First-principles data

According to GGA-PBEsol, intermetallic MnCo2Zn3 (Cmmm, orthorhombic) has an average volume per atom of 12 Å3/atom. According to PET-OMat-S (machine-learned potential), strontium calcium selenide (SrCa5Se6) (C2/m, monoclinic) has an average volume per atom of 27 Å3/atom. At the MACE-MPA-0 (machine-learned potential) level, Ti2Nb2Cr6CoNi (P2/m) shows an average volume per atom of 13 Å3/atom. At the EAM (force field) level, Ta7Pt6 (R-3m) (-1% uniaxial strain along [11-20]) shows an average volume per atom of 17 Å3/atom. According to r²SCAN, Sr2AlNbO6 (P4/mmm) (+1% uniaxial strain along [001]) has an average volume per atom of 12 Å3/atom. When WO2 (P21/c) is measured, the volume is 11.09 Å³/atom (diffraction). According to GGA-PBEsol, WO2 (Pbcn) has an average volume per atom of 11 Å3/atom. At the GAM level, TiSi3NbC5 (P3m1, trigonal) shows an average volume per atom of 12 Å3/atom. Experimentally, unstrained C18H14N2S4 (P21/c) has a volume of 11.28 Å³/atom (295 K, diffraction). According to HSE06+D3(BJ), C18H14N2S4 (P2_1/c, monoclinic) (-1% isotropic strain within the (100) plane) has an average volume per atom of 11 Å3/atom.